KAs (P212121): calculated and measured properties

Formation energy. Calculations give -0.515 eV/atom with HSE06, -0.606 eV/atom with r2SCAN+D3(BJ), -0.463 eV/atom with GGA-PBE, -0.439 eV/atom with GGA-PBEsol, -0.593 eV/atom with r²SCAN, -0.439 eV/atom with PET-OMAD-S (machine-learned potential) and -0.592 eV/atom with r2SCAN+rVV10. Measurements give -102.9 kJ/mol, or -0.5332 eV/atom (formation enthalpy, 298 K).

Volume. Calculations give 30.77 Å³/atom with PET-OMAD-S (machine-learned potential), 31.85 Å³/atom with HSE06, 30.23 Å³/atom with r2SCAN+D3(BJ), 30.48 Å³/atom with r2SCAN+rVV10, 30.73 Å³/atom with GGA-PBEsol, 32.69 Å³/atom with GGA-PBE and 31.36 Å³/atom with r²SCAN. Experiment gives 34.11 Å³/atom (diffraction) and 31.13 Å³/atom (293 K, diffraction).